Simulation summary

Crystal; Space group; experiment; Functional; Remark; Formation energy from the elements [eV per atom]
GaAl3N3P; Cm; -; DFT-LDA; doubtful: it includes the strain energy of another functional's geometry; -0.97
tetragonal cesium azide; -; formation enthalpy -10 kJ/mol; DFT-LDA; doubtful: it includes the strain energy of another functional's geometry; -0.39
orthorhombic ZrCuInAl; Pmmm, #47; -; HSE06 hybrid DFT; -; -0.36
SrCu2O2; I41/amd; -; r2SCAN+rVV10; -; -1.55
trigonal Y3PdZn2; P-3m1, #164; -; DFT (PBEsol); -; -0.53
trigonal Hg6SSe2Te3; P3m1, #156; -; r2SCAN meta-GGA; -; -0.19
orthorhombic HfTi3Zr4N2; Fmmm, #69; -; DFT-LDA; doubtful: it includes the strain energy of another functional's geometry; -0.97
monoclinic Cd2Hg2S3Te; Pm, #6; -; DFT (PBEsol); -; -0.36
rhombohedral Ti2Pt2GeSi; R3m, #160; -; PET-OMat-S (machine-learned potential); -; -0.91
tetragonal GaB2N2P; I-4m2, #119; -; PBEsol+D3; -; -0.40
ScZn3; P63/mmc; -; PET-OMat-S (machine-learned potential); -; -0.32
tetragonal Mg2BC2; I4/mmm, #139; -; DFT (PBEsol); -; 0.20
tetragonal Mg4RhAu; P4/mmm, #123; -; DFT (PBEsol); -; -0.40
trigonal Sr2CN2F2; P-3m1, #164; -; DFT (PBEsol); -; -2.22
Mg4SSe3; Cm; -; r2SCAN meta-GGA; -; -1.51
hexagonal dititanium nitride (Ti2N); P63/mmc, #194; Ti2N (P42/mnm): formation enthalpy -397.4 kJ/mol (handbook value quoted as experimental); DFT-LDA; -; -1.15
orthorhombic Zr2Ti3VO2; Imm2, #44; -; HSE06 hybrid DFT; -; -1.41
Ni2CuAl; Pmmm; Ni2CuAl (alloy, Pm-3m): formation enthalpy -155.6 kJ/mol (high-temperature direct reaction calorimetry); TM; -; -0.35
rhombohedral Nb3Mo3PtAl; R3, #146; -; MACE-MPA-0 (machine-learned potential); -; -0.28
monoclinic KInSiGeO6; C2, #5; -; PBEsol+D3; doubtful: it includes the strain energy of another functional's geometry; -2.11
rhombohedral B3GaAlSb5; R3m, #160; -; HSE06 hybrid DFT; -; 0.27
tetragonal In4GaAl3P8; I-4m2, #119; -; PET-MAD-S 1.6+D3(BJ) (machine-learned potential); -; -0.50
Ti3Te; P63/mmc; -; PET-OMAD-S (machine-learned potential); -; -0.34
tetragonal La2CuGaAl6; P4mm, #99; -; LAK; -; -0.50